- AgKRbP (space group No. 38), Cs substitutional on Rb, site fraction 1/8: r²SCAN lattice parameter along the a axis 6.035 Å, b-axis length 10.15 Å, lattice parameter c 7.850 Å, ⟨d_NN⟩ (dopant site, 15-fold coordination) 3.770 Å, ΔV_atom/V_atom 0.936 %
- InTi4MgN2 (space group No. 187), (11-20)-oriented surface, 4.6 Å thick: r²SCAN E_vac − E_F 3.58 eV
- Al2CaSe4 (space group No. 97), (100)-oriented surface, 7.4 Å thick: HSE conduction band minimum below the vacuum level 3.01 eV
- silver indium telluride (space group No. 33): GGA-PBEsol ΔH_f -0.21 eV per atom; vs measured: AgInTe2 (I-42d): formation enthalpy = -115 kJ/mol (at 298 K, by electromotive force measurements)
- Ru3Al2B2 (space group Cmmm), (100) surface, 7.6 Å film: HSE (remark: doubtful: it includes the strain energy of another functional's geometry) specific surface energy 2.88 J/m²
- TaHfCN (space group No. 156): r²SCAN lattice parameter along the a axis 3.110 Å, lattice parameter c 5.435 Å, density 14.06 g/cc, mean NN distance 2.227 Å, minimum nearest-neighbour distance 2.200 Å
- Cu6Pt (space group No. 139), (001)-oriented surface, 11.4 Å thick: HSE (remark: doubtful: it includes the strain energy of another functional's geometry) specific surface energy 1.41 J/m²
- PtNi2 (space group C2/m): N12 D(E) averaged from about 0.2 eV below to about 0.2 eV above E_F 1.593 states/eV per atom, spin polarization near E_F -61.06 %, max. atomic spin moment m_s 0.636 μ_B